compound & symmetry & measured & functional & mean atomic volume [Å^3/atom] \\
\hline
CsCl-type rubidium iodide & - & RbI (Fm-3m): volume = 49.21 Å³/atom (diffraction) & PBEsol+D3 & 41.3 \\
half-Heusler ScPdSb & - & - & PW91 & 21.7 \\
ZrSnGe$_2$O$_8$ & P$\bar{1}$ & - & GGA-PBEsol & 10.0 \\
calcite-type zinc carbonate & - & volume = 9.39 Å³/atom (diffraction) & PBEsol+D3(BJ) & 9.2 \\
VNbO$_5$ & C2/m & - & MACE-MPA-0+D3(BJ) (machine-learned potential) & 13.5 \\
LaCe2Ir9 & R3m & - & DFT-LDA & 17.5 \\
Mg$_3$CdO$_4$ & Pm$\bar{3}$m & - & r²SCAN & 10.6 \\
Y$_2$ScAlN$_4$ & R3m & - & GGA-PBEsol & 12.0 \\
Li$_2$AuF$_5$ & Cmcm & - & GGA-PBE & 15.6 \\
Ga7AlSb3As5 & Pm & - & GGA-PBEsol & 24.8 \\
HfZrP$_2$I$_2$ & Pm & - & DFT-LDA & 25.3 \\
ordered In$_{0.5}$Ga$_{0.5}$AlO$_{3}$ & Cm & - & AM05 & 10.5 \\